Calculated properties

orthorhombic Mg3Mn4O7 [Immm], -2.4% equibiaxial strain in (100) by DFT (PBEsol) → volume per atom 10 Å³ per atom
gamma-Y2Si2O7 by DFT (PBEsol) → volume per atom 13 Å³ per atom; vs measured: Y2Si2O7 (C2/m): volume = 12.91 Å³/atom (100 K, diffraction)
rhombohedral Ni4GeSi [R-3m] by MACE-MPA-0 (machine-learned potential) → volume per atom 13 Å³ per atom
cubic RhAl3 [Pm-3m] by optB88-vdW → volume per atom 15 Å³ per atom
orthorhombic W2Co2CS [Pmn21], uniaxial strain ε = +1% along [010] by DFT (PBE) → volume per atom 11 Å³ per atom
Cs4SnWCl12 [P4/mmm] by DFT (PBEsol) → volume per atom 30 Å³ per atom
Ru2GeSi [Pmn21] by PET-OMat-S (machine-learned potential) → volume per atom 14 Å³ per atom
ZnGa2O4 spinel by MACE-MPA-0 (machine-learned potential) → volume per atom 11 Å³ per atom
hexagonal Au2AgIn [P-6m2], under 0.5 GPa by DFT (PBE) → volume per atom 22 Å³ per atom
orthorhombic KScZr2O6 [Amm2] by DFT (PBEsol) → volume per atom 14 Å³ per atom
LiCu2 [P6/mmm] by r2SCAN meta-GGA → volume per atom 12 Å³ per atom
hexagonal HfMn6Sn6 [P6/mmm], NSP calculation by DFT (PBEsol) → volume per atom 16 Å³ per atom
B2 TiAu [Pm-3m] by DFT (PBE) → volume per atom 18 Å³ per atom; vs measured: volume = 17.23 Å³/atom (diffraction)
Te2As2S [C2/m], +1.2% biaxial strain in the (100) plane by PET-OMat-S+D3(BJ) (machine-learned potential) → volume per atom 25 Å³ per atom
InGa2AlP4 [Cm] by PET-MAD-S 1.6+D3(BJ) (machine-learned potential) → volume per atom 21 Å³ per atom
monoclinic Zr2NbAl9 [C2/m] by DFT (PBE) → volume per atom 17 Å³ per atom